Calculated properties

Crystal; Symmetry; System; Theory; Calculated band gap [eV]; measured
Ag; Fm-3m; -2% uniaxial strain along [001]; SCC-DFTB (tight binding); 0.00; unstrained Ag (Fm-3m): band gap = 0 eV (a metal, no gap)
BSb; P-6m2; -; r²SCAN; 0.15; -
ordered Al0.625Ga0.375N; P-4; -3.6% biaxial strain parallel to (100); PBE; 3.16; -
CoSiV; F-43m; +2% biaxial strain parallel to (001); TPSS; 0.55; -
In2N2S2Zr; P-6m2; under 2 GPa pressure; PBE; 0.00; -
CoRh; Cmmm; -; PBEsol; 0.00; -
GeO6Pb2; C2; -; LDA; 0.20; -
WMo2VSe8; P-6m2; -; r2SCAN+rVV10; 0.00; -
double perovskite MgO6Sr2W; I4/m; -0.8% strain applied along the [001] axis; HSE06@PBE; 4.84; unstrained MgO6Sr2W (I4/m): optical gap = 3.6 eV (at room temperature, from the onset of optical absorption)
ordered Cd0.5Zn0.5S; R3m; -; GW (G0W0@PBEsol); 2.35; -
NaLiAs2Se4; Cm; -1% uniaxial strain along [010]; LDA; 0.54; -
O8SiZr3; P2/m; in the unit cell of Sn3SiO8; LAK; 3.51; -